HSEsol gives Al2MnTa in P4/mmm, No. 123 (remark: doubtful: it relaxed to a cell whose proportions differ from the given one's by over 8%; without LO-TO splitting) a top zone-centre optical mode of 292 cm-1.

MS-B86bl gives GeBi2Se2Te2 in R-3m, No. 166 (at 4 GPa) a mean density of states in a window of roughly ±0.2 eV centred on E_F of 0.399 states/eV per atom.

PBEsol gives Ru2LuBP in Cmcm, No. 63 a formation energy of -0.71 eV atom⁻¹.

HISS+SOC gives Pb3BeTe3S in R3m, No. 160 (on the lattice of BeHg3Te3S) a theoretical energy gap of 0.00 eV.

N12 predicts that Ba2CuAgSb2 in P-6m2 has a formation energy of -0.63 eV atom⁻¹.

SevenNet-l3i5 (machine-learned potential) predicts that Al3CuRu2 in P4/mmm, No. 123 has a bulk elastic modulus of 149 GPa.

HSE06 predicts that CoCuO4 in I41md (at 8 GPa) has a theoretical energy gap of 0.00 eV.

mBEEF gives LaAsS in Pnma an atomic volume of 23.8 Å³/atom.

r²SCAN+D3(BJ)-ATM gives C10H2CuF12O4 in P-1, No. 2 (at 4 GPa) a maximum local spin moment of 0.660 μ_B.

HSE06@PBE predicts that an isolated sheet of ordered In0.75Ga0.25Te (-0.75% uniaxial strain along a shortest lattice vector) has an E_vac − E_CBM of 3.74 eV.

r²SCAN gives Li3PO4 in Pnma, No. 62 (+1% biaxial strain in the (010) plane) a length of lattice vector a of 10.55 Å, a length of lattice vector b of 6.041 Å, a c of 4.955 Å, a mass density of 2.436 g/cc, a nearest-neighbor distance averaged over all atoms of 1.689 Å and a minimum first-shell coordination distance d_min of O of 1.542 Å. Experimentally, Li3PO4 (Pnma) has a = 10.483, b = 6.129, c = 4.926 Å (diffraction, on the paper's own axes). Experimentally, unstrained Li3PO4 (orthorhombic (S1_2), Pnma) has a density of 2.45 g/cm³.

HSE06 gives Cr2N in P42/mnm a theoretical energy gap of 0.00 eV. Experimentally, Cr2N (P-31m) has a band gap of 0 eV (metallic, no gap).

MACE-MPA-0 (machine-learned potential) gives Ni5Cr in P4/mmm, No. 123 an atomic volume of 11.0 Å³/atom.

vdW-DF-cx predicts that RuTa3 in Pm-3n, No. 223 has an atomic volume of 16.8 Å³/atom.

TM gives Pb3Sb2O8 in C2/m, No. 12 (remark: doubtful: it includes the strain energy of another functional's geometry) a formation energy of -1.32 eV atom⁻¹.

optPBE-vdW gives Ga2Mg2S2Se3 in P-3m1, No. 164 a frequency of the lowest Γ-point optical mode (negative values denote imaginary frequencies) of 27.67 cm-1.

DD-r²SCANH predicts that Al2GeSe in I-42d, No. 122 has a theoretical energy gap of 1.93 eV.

HSE06+BSE gives LaF3 in Pmmn, No. 59 (remark: doubtful) a binding energy E_bind of the lowest momentum-direct exciton of 1.418 eV, an optical gap (lowest bright exciton) of 7.878 eV and a refractive index at λ = 589 nm from the Bethe–Salpeter equation of 1.669. In experiments on LaF3 (P-3c1), the refractive index is 1.602 (at 546 nm).

r²SCAN gives K2IrBr6 in Fm-3m a length of lattice vector a of 10.30 Å, a mass density of 4.564 g/cc and a nearest-neighbor distance averaged over all atoms of 2.737 Å. As measured, it has a = 10.312 Å (powder XRD).

r²SCAN gives SnNi5Mg in P4/mmm, No. 123 a theoretical energy gap of 0.00 eV.

r²SCAN predicts that TiTa2W6 in P-31m has a mass density of 17.09 g/cc, a nearest-neighbor distance averaged over all atoms of 2.739 Å, a length of lattice vector a of 7.796 Å, a c of 2.794 Å and a mean bond length between the W site and its 14 nearest neighbours of 2.954 Å.

TM predicts that TaHfAlO6 in P42nm, No. 102 has a harmonic mean of the directional hole effective masses of 1.900 m0.

r²SCAN predicts that Hf2PbBaO6 in Pmm2, No. 25 (+6.75% shear strain between [001] and [010]) has an elastic strain energy of 15.72 meV atom⁻¹ and a shear stress τ of 5.199 GPa.

optPBE-vdW gives Pb2ZrBaO6 in P4mm, No. 99 (remark: doubtful) a harmonic mean of the directional hole effective masses of 1.923 m0.

rVV10 predicts that Mo3TaS8 in Imm2, No. 44 has a theoretical energy gap of 0.00 eV.

PBEsol predicts that AuBa2O2Br in R-3m, No. 166 (remark: doubtful) has a harmonic mean of the directional hole effective masses of 3.968 m0.

SevenNet-0 (machine-learned potential) predicts that In5LiLa in P4/mmm, No. 123 (remark: without LO-TO splitting) has a top zone-centre optical mode of 339 cm-1.

LDA predicts that PbCd2Se2Te in P3m1, No. 156 (on the lattice of Cd2HgSe2Te) has a CBM effective mass of 0.37 m0.

PBEsol predicts that GaCd5Mn2 in Pbam, No. 55 (on the lattice of Mn2Zn5Ga) has a longitudinal sound speed in the polycrystalline material of 6.103 km/s, a transverse sound velocity v_t of the polycrystalline aggregate of 2.908 km/s and a Debye temperature Θ_D from the average sound velocity of 412.6 K.

r²SCAN gives In4GaB2P7 in Imm2 (on the lattice of In4GaB2As7) a nearest-neighbor distance averaged over all atoms of 2.331 Å and a mean first-shell distance ⟨R⟩ for the P site of 2.418 Å.

HSE06 predicts that LaAlSiO in P63mc has a theoretical lowest direct band-gap energy E_dir of 1.516 eV and a harmonic mean of the directional hole effective masses of 0.569 m0.

MACE-MPA-0 (machine-learned potential) predicts that PbZn3S3Te in R3m (remark: without LO-TO splitting) has a top zone-centre optical mode of 279 cm-1.